DFT results

PtSeTe [P3m1], at 0.5 GPa by r2SCAN+rVV10 → average volume per atom 22.5 Å³ per atom
Sr2SnTiO6 [Pmm2] by HSE03 → calculated minimum direct band gap 4.345 eV
MoTe2, 2D form, -0.5% biaxial strain in its plane by Stillinger-Weber (force field) (remark: without LO-TO splitting) → highest Γ-point phonon frequency 331 cm-1
cubic antiperovskite La3AlN, at 1 GPa by DFT-PBE → lattice parameter a 5.073 Å, theoretical density 5.822 g cm⁻³, average nearest-neighbor distance 2.747 Å, mean bond length between the Al site and its 12 nearest neighbours 3.587 Å; vs expt.: La3AlN (Pm-3m) at ambient pressure: a = 5.095 Å (X-ray powder diffraction)
ZrGeSiO6 [P2] by SevenNet-l3i5 (machine-learned potential) (remark: without LO-TO splitting) → highest Γ-point phonon frequency 1054 cm-1
Pb2BiTaO6 [R-3], +2% uniaxial strain along [11-20], other dimensions held by DFT-PBE (remark: doubtful) → orientationally averaged effective hole mass (harmonic average) 0.512 mₑ
CoCuTe3 [C2/m], +2% biaxial strain in the (001) plane by rev-vdW-DF2 → lattice parameter a 6.842 Å, unit cell dimension b 3.955 Å, c 16.67 Å, theoretical density 7.508 g cm⁻³, average nearest-neighbor distance 2.576 Å, shortest Co–X distance (X in the first shell) 2.381 Å
TiCo2Bi [Fm-3m] by DFT-r2SCAN → N(E) within ~0.2 eV of E_F 0.396 states/eV per atom, average electron speed at the Fermi level 3.343 10⁵ m/s, spin polarization P close to the Fermi level 49.51 %, maximum atom-resolved spin moment 1.410 μB
TiHfCN [Pm], +0.8% uniaxial strain along [001] by DFT-PBEsol → N(E) within ~0.4 eV of E_F 0.295 states/eV per atom, strain energy 0.953 meV/atom, tension-positive uniaxial stress 3.818 GPa
Sr2HfSnO6 [P4/m], at 12 GPa by DFT-PBEsol → ΔV/V_0 -6.369 %
PtNiTe2 [R3m], +0.5% biaxial strain in the (0001) plane by DFT-PBE → calculated VBM–CBM gap 0.00 eV
Ba2Au2CS [P-6m2] by WC (remark: doubtful: it includes the strain energy of another functional's geometry) → enthalpy of formation -0.21 eV/atom
NiCdGa4Bi4 [C222], at 1.5 GPa by DFT-PBEsol → d_max from Ni to its first coordination shell 2.753 Å, ΔV/V_0 -2.648 %
CdHgZn2S4 [P3m1], +1% biaxial strain in the (10-10) plane by DFT-PBEsol → strain energy 1.473 meV/atom, average in-plane stress (tensile positive) 1.066 GPa
Pb2TiSnO6 [P4mm], -1% biaxial strain in the (001) plane by MACE-MPA-0 (machine-learned potential) (remark: doubtful: it relaxed to a cell whose proportions differ from the given one's by over 8%) → average volume per atom 14.9 Å³ per atom
MgZn4S5 [R3m], -3% biaxial strain in the (0001) plane by PBE+D3 → orientationally averaged effective hole mass (harmonic average) 0.507 mₑ